DFT results

monoclinic Zn2Sn2GeO8 [C2/m], (100) facet, 10.4 Å thick layer
functional: AM05
calculated band gap: 2.0 eV

monoclinic Sr2HfPtO6 [C2/m], hafnium-site indium (In_Hf), substituted fraction x = 1/4
functional: PBEsol
substitution energy: 7.2 eV

orthorhombic GeSe, germanium-site platinum (Pt_Ge), dopant: Pt, 12.5%
functional: HLE17
calculated widest gap near the Fermi level: 0.533 eV
calculated gap between filled and empty levels: 0.533 eV
expt.: undoped GeSe (Pnma): band gap = 1.08 eV (powder, optical reflectance)

hexagonal ordered ZrSb0.5P0.5 [P6_3/mmc], (11-20) facet, 7.6 Å thick layer
functional: HSE06
work function: 4.0 eV

L12 TiRh3, titanium-site hafnium (Hf_Ti), substituted fraction x = 1/8
functional: N12
density of states within about 0.4 eV of the Fermi level: 0.932 states/eV per atom

monoclinic ordered In0.25Al0.125Ga0.625Te0.5S0.5 [Cm]
functional: HSE06+D3
density: 4.729 g/cm³
mean distance to the nearest neighbour: 2.509 Å
lattice constant a: 34.05 Å
lattice constant b: 3.887 Å
lattice constant c: 6.732 Å
β of the conventional cell: 101.4 °

triclinic ordered Sn0.5Ge0.5Te0.5S1.5 [P1]
functional: PBEsol
volume: 28 Å³ per atom

tetragonal YSc2In3N6 [P4mm], neutral vacancy on the scandium sublattice (V_Sc) (site 1 of 2), 48 atoms/cell
functional: r2SCAN
mean outward shift of the defect site's first shell of neighbours: 0.147 Å
largest shift of a host atom: 0.177 Å

tetragonal Cr2Rh3 [I4/mmm], neutral interstitial helium (He_i), 25-site supercell, μ_Cr at the Cr-rich limit
functional: PBEsol
defect formation energy: 4.3 eV

trigonal ordered Cd0.25Zn0.75S0.5Te0.5 [P3m1], (11-20) facet, 4.1 Å thick layer
functional: MGGAC
electron affinity: 2.9 eV

Mo4AlS8 [I-4m2], (001) surface, 9.7 Å film
functional: r²SCAN+D3(BJ)
ionization potential: 5.3 eV

tetragonal ordered Mg0.8Zn0.2In [P4/mmm], (110) facet, 4.5 Å thick layer
functional: BEEF-vdW
calculated band gap: 0.0 eV

IrPt7Ni2 [Cm]
functional: SOGGA
remark: doubtful: it includes the strain energy of another functional's geometry
energy of formation: 0.0 eV per atom

monoclinic Sr5CaO6 [C2/m]
functional: r2SCAN
volume: 17 Å³ per atom

trigonal ordered Rb0.5K0.5CdAs [P-3m1]
functional: HISS
calculated band gap: 0.7 eV

MgTl2MnF6 [Fm-3m], Cl substituting for F, 1 in 18
functional: r2SCAN
substitution energy: 2.6 eV

monoclinic Bi2AsS2 [C2/m]
functional: HSE06
shortest distance between two atoms: 2.424 Å

langasite-type Pb3Mn3P2TeO14
functional: HSE06
remark: not the ground state
lattice constant a: 8.574 Å
lattice constant c: 5.339 Å

rhombohedral HfZrTaSe6 [R3]
functional: rev-vdW-DF2
density of states within about 0.4 eV of the Fermi level: 0.388 states/eV per atom
energy of mixing from Zr2TaSe6 and Hf2TaSe6 in the R-3 structure: -0.143 meV/atom

tetragonal Zn3Se2S [I-4m2]
functional: Stillinger-Weber (force field)
volume: 22 Å³ per atom

monoclinic WSeTe [C2/m], ultrathin sheet, layer count 4
functional: r²SCAN+D3(BJ)
density of states within about 0.2 eV of the Fermi level: 0.231 states/eV per atom

tetragonal Ta2Ru3Co3 [P-4m2], cobalt-site platinum (Pt_Co) (next to 4 Co, 4 Ru and 4 Ta), substituted fraction x = 1/12
functional: r2SCAN
substitution energy: -1.2 eV

tetragonal Co5Ga4Ge [P4/mmm]
functional: MACE-MPA-0 (machine-learned potential)
shear modulus (Hill average): 66.12 GPa
Young's modulus (Hill average): 176.6 GPa
elastic constant C11: 233.1 GPa
elastic constant C12: 154.1 GPa
elastic constant C13: 150.1 GPa
elastic constant C33: 233.6 GPa

monoclinic Ti2PtPdGe2 [Pm]
functional: HSEsol
calculated widest gap near the Fermi level: 1.186 eV
calculated gap between filled and empty levels: 1.186 eV